{"compound": "NpF₃", "space_group": "P6₃/mmc", "method": "r²SCAN", "remark": "doubtful", "DOS near EF (about ±0.2 eV) [states/eV per atom]": 1.364, "spin polarisation near the Fermi level [%]": 100}
{"compound": "MgCd2Zn2O5", "space_group": "P1", "system": "-2% biaxial strain in the (001) plane", "method": "GGA-PBEsol", "remark": "doubtful: it relaxed to a cell whose proportions differ from the given one's by over 8%", "calculated min. direct gap [eV]": 0.371}
{"compound": "Sn₂H₇N₃O₂", "space_group": "P1̄", "method": "SevenNet-l3i5+D3(BJ) (machine-learned potential)", "volume per atom [Å^3/atom]": 11.1}
{"compound": "Fe2Se3", "space_group": "R-3", "method": "GGA-PBEsol", "DOS near EF (about ±0.2 eV) [states/eV per atom]": 1.111, "spin polarisation near the Fermi level [%]": -26.23, "maximum local spin moment [μB]": 1.537, "magnetocrystalline anisotropy energy (positive for an easy axis) [meV atom⁻¹]": 0.041, "Ku [MJ/m³]": 0.407, "μ_orb of the most magnetic element [μB]": 0.064}
{"compound": "TiNb₂VN₄", "space_group": "P3m1", "method": "TM", "remark": "doubtful: it includes the strain energy of another functional's geometry", "ΔHf [eV per atom]": -1.26}
{"compound": "Pd₂PtCoSi₅", "space_group": "P3m1", "system": "-1.5% uniaxial strain parallel to [0001]", "method": "r²SCAN+SOC", "DOS near EF (about ±0.2 eV) [states/eV per atom]": 0.372, "strain-induced change in total energy [meV atom⁻¹]": 1.273, "tension-positive uniaxial stress [GPa]": -1.748}
{"compound": "Sn₂In₃Pd₄Sb", "space_group": "P3m1", "method": "revTPSS", "remark": "doubtful: it includes the strain energy of another functional's geometry", "ΔHf [eV per atom]": -0.41}
{"compound": "MoB", "space_group": "I4₁/amd", "system": "+3% uniaxial strain parallel to [001]", "method": "HSE", "volume per atom [Å^3/atom]": 10.3, "expt.": "unstrained MoB (I41/amd): volume 10.23 Å³/atom (diffraction)"}
{"compound": "AlAgS₂", "space_group": "P3m1", "method": "r²SCAN", "G_VRH [GPa]": 34.26, "Young's modulus (Voigt–Reuss–Hill average) [GPa]": 90.57, "c11 [GPa]": 136.0, "c12 [GPa]": 53.97, "c13 [GPa]": 50.19}
{"compound": "ScAgLi2", "space_group": "Fm-3m", "method": "r²SCAN", "ΔHf [eV per atom]": 0.05}
{"compound": "H₄Hg₂N₂BrCl", "space_group": "Pmm2", "system": "(001) biaxial strain, ε = +2.4%", "method": "GGA-PBEsol", "electron effective mass m* [mₑ]": 0.54}
{"compound": "CuRu₂Co", "space_group": "P4/mmm", "method": "SevenNet-0 (machine-learned potential)", "lowest optical-branch frequency at the BZ center (negative for an imaginary mode) [cm-1]": 55.79}
{"compound": "BiAlO₃", "space_group": "C2/m", "system": "(001) biaxial strain, ε = +2%", "method": "HSE06+BSE", "median energy of optical excitations [eV]": 6.402}
{"compound": "RuSrO₃", "space_group": "P6₃/mmc", "method": "GGA-PBEsol", "DOS near EF (about ±0.4 eV) [states/eV per atom]": 0.623}
{"compound": "PbBa₃O₅", "space_group": "P4̄3m", "method": "HSE", "ΔHf [eV per atom]": -2.08}
{"compound": "NbMo3Se6Te2", "space_group": "P3m1", "system": "+1.6% biaxial strain in the (0001) plane", "method": "HSE06+D3(BJ)", "remark": "doubtful: the average over energy may be far from the value at the Fermi level itself, and can even change the other way", "DOS near EF (about ±0.4 eV) [states/eV per atom]": 0.190}
{"compound": "InSc₂YN₄", "space_group": "Pmmm", "method": "GGA-PBEsol", "remark": "doubtful", "relative permittivity εr (electronic contribution, averaged over directions)": 10.66, "mean long-wavelength refractive index": 3.264}
{"compound": "Ni₄PtRu₂Mn", "space_group": "P4/mmm", "method": "DFT-LDA", "c13 [GPa]": 223.0, "c33 [GPa]": 356.9, "c44 [GPa]": 173.2, "maximum local spin moment [μB]": 2.050, "magnetocrystalline anisotropy energy (positive for an easy axis) [meV atom⁻¹]": 0.074, "Ku [MJ/m³]": 1.024}
{"compound": "MoBr₄", "space_group": "C2/m", "method": "DFT-LDA", "maximum local spin moment [μB]": 0.181}
{"compound": "Ir₇W", "space_group": "Fm3̄m", "method": "PET-OMat-S (machine-learned potential)", "G_VRH [GPa]": 203.3, "Young's modulus (Voigt–Reuss–Hill average) [GPa]": 509.7, "c11 [GPa]": 548.3, "c12 [GPa]": 242.7, "c44 [GPa]": 246.2, "νH": 0.253}
{"compound": "Bi₃AgNi₄Ca₂", "space_group": "P4̄m2", "method": "vdW-DF3-opt1", "volume per atom [Å^3/atom]": 20.2}
{"compound": "Cu₂Sr₂O₅", "space_group": "Pbam", "method": "optB88-vdW+U", "DOS near EF (about ±0.4 eV) [states/eV per atom]": 0.479}
{"compound": "Al₂Ga₅As₃Sb₄", "space_group": "R3m", "method": "DFT-LDA", "volume per atom [Å^3/atom]": 25.5}
{"compound": "Cd₄CuAg", "space_group": "C2/m", "method": "r²SCAN", "DOS near EF (about ±0.2 eV) [states/eV per atom]": 0.205}
{"compound": "Al₂SrRa₂As₄", "space_group": "C2/m", "method": "GGA-PBEsol", "volume per atom [Å^3/atom]": 28.5}
{"compound": "AgAu", "space_group": "I4₁/amd", "system": "input structure in space group I41/amd", "method": "BEEF-vdW", "volume per atom [Å^3/atom]": 18.6}
{"compound": "ScSe", "space_group": "P6₃/mmc", "system": "in the ScTe lattice", "method": "r²SCAN+rVV10", "bulk elastic modulus [GPa]": 29}
{"compound": "Hf₄C₂AsSe", "space_group": "P6̄m2", "system": "-2.25% biaxial strain parallel to (0001), zero out-of-plane strain", "method": "GGA-PBEsol", "DOS near EF (about ±0.2 eV) [states/eV per atom]": 0.287, "strain-induced change in total energy [meV atom⁻¹]": 21.34, "direction-averaged in-plane stress σip (positive for tension) [GPa]": -9.992}
{"compound": "Cu₃Ni₄LuO₁₂", "space_group": "Im3̄", "method": "SevenNet-0 (machine-learned potential)", "remark": "without LO-TO splitting", "maximum zone-center phonon frequency (no LO-TO splitting) [cm-1]": 522}
{"compound": "InRb₂H₅", "space_group": "P4/mmm", "method": "PET-OMAD-S (machine-learned potential)", "lowest optical-branch frequency at the BZ center (negative for an imaginary mode) [cm-1]": 53.64}
{"compound": "ZnSc₂LuN", "space_group": "P4/mmm", "method": "LDA (VWN)", "DOS near EF (about ±0.2 eV) [states/eV per atom]": 0.901}
{"compound": "AlGa₃N₄", "space_group": "P3m1", "system": "-1.6% uniaxial strain parallel to [0001]", "method": "GFN1-xTB (tight binding)", "volume per atom [Å^3/atom]": 12.7}